First-principles data

* Sr₂HfSnO₆ (C2/m): r2SCAN-L computed E_g^dir 4.562 eV
* Cu6PbWSe8 (F-43m): CAM-B3LYP computed E_g^dir 2.558 eV
* C₃₄H₄₄ (P1̄), 0.5 GPa: SCC-DFTB+LJ (tight binding) computed E_g^dir 1.863 eV
* brannerite-type ZnV₂O₆ (C2/m), (010) biaxial strain, ε = +1.5%: MS1 computed E_g^dir 2.568 eV [experiment: unstrained ZnV2O6 (C2/m): smallest direct gap 2.6 eV (powder, diffuse reflectance)]
* BaNaAlF₆ (P312), 1.5 GPa: evGW0@r2SCAN computed E_g^dir 11.42 eV
* Se (P1̄), 1 GPa: TM computed E_g^dir 1.077 eV [experiment: Se (P3221) at ambient pressure: smallest direct gap 1.95 eV (at an unstated temperature)]
* Ge3Bi2Te6 (R-3m): HSE06 computed E_g^dir 0.968 eV [experiment: band gap 0.24 eV (0 K, intrinsic conductivity against temperature)]
* AgInSnTe₄ (I4̄): LDA computed E_g^dir 0.527 eV
* C₆H₂₂Br₄N₂Sn (P1̄): HSE06+D3(BJ) computed E_g^dir 5.168 eV
* SrCdO₂ (P4/mmm): r²SCAN computed E_g^dir 0.830 eV
* Tl₃SbBr₆ (Fm3̄m): HSE06@PBE computed E_g^dir 1.289 eV
* Mg₄S₂SeTe (P3m1), (0001) biaxial strain, ε = +2%: GLLB-SC computed E_g^dir 3.464 eV
* Cd₈Mg₂SeSTe₈ (P1): Hartree-Fock computed E_g^dir 7.264 eV
* Cd6S2SeTe3 (P3m1): r²SCAN computed E_g^dir 0.437 eV
* Ba₆SSe₃Te₂ (C2/m): HSE06 computed E_g^dir 2.580 eV
* YSeF (P63/mmc), on the lattice of YSF: MS2 computed E_g^dir 3.233 eV
* Sn6SSeTe4 (Cm), on the lattice of Pb6SSeTe4: HISS+SOC computed E_g^dir 0.533 eV
* CsBiSSe (R3m), +0.8% biaxial strain in the (0001) plane: LDA computed E_g^dir 1.390 eV
* PbTl₂Se₂O₈ (R3̄m): r²SCAN computed E_g^dir 4.269 eV
* Cs₃BiAs₆Se₁₂ (P3̄): MS1 computed E_g^dir 2.058 eV
* Ge (P4₃2₁2), (100) biaxial strain, ε = +3%: mBJ computed E_g^dir 0.571 eV
* Cd₅OTe₄ (I4̄m2), uniaxial strain ε = -1.2% along [001]: evGW0@PBEsol computed E_g^dir 1.069 eV
* Ag₃CuS₂ (I4₁/a), (001) biaxial strain, ε = -1.6%: HSE06 computed E_g^dir 1.881 eV, median optical excitation energy 4.904 eV [experiment: Ag3CuS2 (I41/amd): optical gap 1.05 eV (at room temperature, by diffuse reflectance, on a powder)]
* scheelite-type RbReO₄, (100) biaxial strain, ε = +1%: evGW@r2SCAN computed E_g^dir 8.407 eV